Crystal; Symmetry; System; Functional; Remark; Result; expt.
Ag1 Ca1 P1; P-62m, #189; -; DFT (PBEsol); -; cell volume per atom 19.1 A^3/atom; volume = 19.93 Å³/atom (diffraction)
ordered In₀.₅Ga₀.₅P; P3m1, #156; neutral indium vacancy, 36-atom simulation cell; hybrid DFT (HSE06); doubtful; net magnetic moment of the simulation cell (spin only) 1 μ_B; -
ordered Mg₀.₅Zn₀.₅Se; R-3m, #166; -; HSEsol; -; calculated lowest direct bandgap 1.538 eV; -
Mo; -; (111) thin film, ~13 Å thick, outermost Mo replaced by Au; PW91; -; work function Φ 4.78 eV; -
(100)-oriented orthorhombic ZnSiN₂ surface; -; d_slab = 13.1 Å; DFT (LDA); -; ionization potential 5.60 eV; -
ordered Hf₀.₅Ti₀.₅SSe; Cm, #8; nanosheet, 2 layers thick; PBE+D3(BJ); -; cleaving energy 0.48 J m⁻²; -
(010)-oriented orthorhombic NiGe surface; -; d_slab = 3.4 Å; DFT (PBEsol); -; calculated band gap 0.00 eV; -
KPt2S3; R-3m; P substituting for S, 1 in 12; DFT (PBEsol); -; substitution energy 0.97 eV; -